{"formula": "AuTlI4", "sg": "P21/c", "case": "sheet, 2 layers", "xc": "PBEsol", "ionization energy [eV]": 5.8}
{"formula": "GaInAsSb(11-20) slab", "sg": "#156", "case": "4.4 Å thick film", "xc": "HSE06", "electron affinity [eV]": 3.4}
{"formula": "CuZnS2", "sg": "P3m1", "case": "(11-20) surface, 7.5 Å film", "xc": "PBE", "work function [eV]": 5.8}
{"formula": "Cs2PbSnBrCl5", "sg": "#123", "xc": "HSE06", "remark": "doubtful: it includes the strain energy of another functional's geometry", "energy of mixing from Cs2PbSnBr6 and Cs2PbSnCl6 in the P4/mmm structure [meV/atom]": -0.920}
{"formula": "C15 ZrV2", "sg": "#227", "case": "neutral Zr vacancy, 24-atom supercell, Zr-rich conditions", "xc": "RPBE", "remark": "doubtful: it includes the strain energy of another functional's geometry", "defect formation energy [eV]": 3.3}
{"formula": "chromium oxybromide", "sg": "#59", "case": "nanosheet, 2 monolayers", "xc": "r2SCAN+rVV10", "electron affinity [eV]": 4.8}
{"formula": "Mg3Zn2O5", "sg": "#12", "case": "neutral O vacancy (next to 2 Mg and 4 Zn), 30-atom supercell, referenced to the pure elements", "xc": "MACE-MPA-0+D3(BJ) (machine-learned potential)", "defect formation energy [eV]": 5.5}
{"formula": "thortveitite-type cadmium pyroarsenate(110) slab", "sg": "#12", "case": "16.7 Å thick film", "xc": "PBE0@PBE", "computed band gap [eV]": 4.2}
{"formula": "Ga2TeSe", "sg": "R3m", "case": "sheet, 3 layers", "xc": "PBE+D3(BJ)", "remark": "doubtful", "electron affinity [eV]": 3.9}
{"formula": "In4SbP3", "sg": "#215", "xc": "r2SCAN", "lattice constant a [Å]": 6.067}
{"formula": "AgNaBr2", "sg": "#166", "case": "Br-site S, 1-in-14 replacement", "xc": "PBEsol", "substitution energy [eV]": 1.9}
{"formula": "InAlN2", "sg": "I-42d", "xc": "PBE0@PBE", "computed band gap [eV]": 3.0, "measured": "Al0.5In0.5N (alloy, wurtzite, P63mc): optical gap = 2.56 eV (film, sputtered on sapphire, degenerate n-type 10^20-10^21 cm-3, Burstein-Moss shifted)"}
{"formula": "SrMgSnZrO6", "sg": "I-4", "xc": "r2SCAN", "mean electron mass [m_e]": 0.39}
{"formula": "NbNO(110) slab", "sg": "#109", "case": "9.7 Å thick film", "xc": "HSE06@PBE", "computed smallest direct gap [eV]": 3.046, "measured": "NbNO (P21/c): band gap = 2.1 eV (film)"}
{"formula": "titanium orthosilicate(010) slab", "sg": "#65", "case": "12.5 Å thick film", "xc": "LDA", "mean distance to the nearest neighbour [Å]": 1.792, "distance between the film's outermost nuclei [Å]": 11.85, "shortest distance between two atoms [Å]": 1.685}
{"formula": "CoNiF4", "sg": "Cmmm", "case": "(010) surface, 13.3 Å film", "xc": "r2SCAN+rVV10", "remark": "doubtful: it includes the strain energy of another functional's geometry", "surface energy [J/m2]": 0.2}